Calculated properties

Task: estimate the r²SCAN+rVV10 result for trigonal Hf3S3Se2Te (P3m1).
Answer: average volume per atom 25 A^3/atom

Task: estimate the MACE-MPA-0 (machine-learned potential) result for tetragonal HfTiPd (P4/nmm).
Answer: E_form -0.5 eV/atom

Q: What does DFT (PBEsol) give for monoclinic RbKS5 (Cm)?
A: The static dielectric constant κ is 6.

Task: estimate the DFT (PBEsol) result for rhombohedral Nb2AlC (R-3m) ((0001) in-plane biaxial strain of -1.5%).
Answer: average volume per atom 14 A^3/atom

Task: estimate the HSE06+D3(BJ) result for monoclinic ordered InSbTe1.5Se1.5 (Pm).
Answer: calculated E_gap 0.4 eV

Q: What does r2SCAN meta-GGA give for monoclinic silver carbonate (P21/m)?
A: The G_Hill is 17.13 GPa, the Hill-averaged Young's modulus is 47.34 GPa, the Poisson's ratio (Hill) is 0.382, the longitudinal sound speed in the polycrystalline material is 3.830 km/s and the transverse elastic wave velocity in the polycrystal is 1.676 km/s.

Task: estimate the PET-OMAD-S (machine-learned potential) result for ZrTiCu2Si4 (P4mm).
Answer: E_form -0.6 eV/atom

Q: What does DFT (PBEsol) give for tetragonal Nb2PtPd (P4/mmm)?
A: The ρ_0λ within the basal plane is 7.777 10⁻¹⁶ Ω m², the out-of-plane (c-axis) ρλ product is 8.155 10⁻¹⁶ Ω m² and the Poisson's ratio (Hill) is 0.304.

Task: estimate the PET-OMAD-S (machine-learned potential) result for orthorhombic ordered Zr0.25Ti0.75TaSi (Amm2).
Answer: average volume per atom 17 A^3/atom

Q: What does BLYP give for monoclinic Cs2AcLaS3O (Pm)?
A: The E_form is -2.1 eV/atom.

Q: What does r²SCAN-L give for tetragonal Ta2Hf5 (I4/mmm)?
A: The average volume per atom is 21 A^3/atom.

Task: estimate the MACE-MPA-0 (machine-learned potential) result for monoclinic BaSrSnTe3 (C2/m).
Answer: G_Hill 18.17 GPa, Hill-averaged Young's modulus 44.55 GPa, frequency of the highest optical mode at Γ in the computed cell 141.7 cm⁻¹, energy of mixing ΔE_mix (reference states: Ba2SnTe3 and Sr2SnTe3, both in space group P-3m1) 1.670 meV atom⁻¹, Poisson's ratio (Hill) 0.226 and longitudinal sound speed in the polycrystalline material 3.144 km/s

Measurements on unstrained SnS (Pnma) find a volume of 24.31 Å³/atom (diffraction).
Q: What does r2SCAN meta-GGA give for α-tin monosulfide ((001) in-plane biaxial strain of -1.5%)?
A: The average volume per atom is 25 A^3/atom.

Task: estimate the DFT (PBEsol) result for Lu2Se3 (P-3m1).
Answer: lowest zone-center optical phonon frequency (negative if imaginary) 42.73 cm⁻¹, average ε_∞ 7.177, directionally averaged long-wavelength refractive index 2.679 and optical birefringence (extraordinary minus ordinary) -0.538

Q: What does HISS give for orthorhombic scandium monogermanide (Cmcm) ([001], [100] shear strain component = +4.5%) (remark: without LO-TO splitting)?
A: The ω_max(Γ) is 300 cm⁻¹.

Task: estimate the DFT (PBEsol) result for tetragonal BaAgAl (P4/nmm).
Answer: room-temperature resistivity 96 micro-ohm cm